ordered Cs2AuP0.5Sb0.5 (space group Amm2); optB88-vdW; CBM effective mass: 0.46 m0
ordered CuInSe1.5S0.5 (space group C2), P = 4 GPa; GGA-PBEsol (remark: doubtful: the gap is so narrow that the bands may be crossed or inverted); calculated VBM–CBM gap: 0.03 eV [experimental value: CuInSe1.5S0.5 (alloy, I-42d): band gap 1.1 eV (film, 295 K, optical transmission)]
Ta3Mo3Al2C4 (space group P-3m1); GGA-PBEsol; density of states within about 0.4 eV of the Fermi energy: 0.463 states/eV per atom; GH: 141.9 GPa; polycrystalline Young's modulus (Hill): 354.3 GPa; C11: 419.1 GPa; C12: 144.2 GPa; C13: 152.1 GPa
ordered CsSnCl2.5I0.5 (space group Amm2), (001) in-plane biaxial strain of +1%; HSE06; calculated Eg^dir: 2.025 eV; E_strained − E_unstrained: 1.086 meV per atom; average in-plane normal stress (+ tensile, − compressive): 0.441 GPa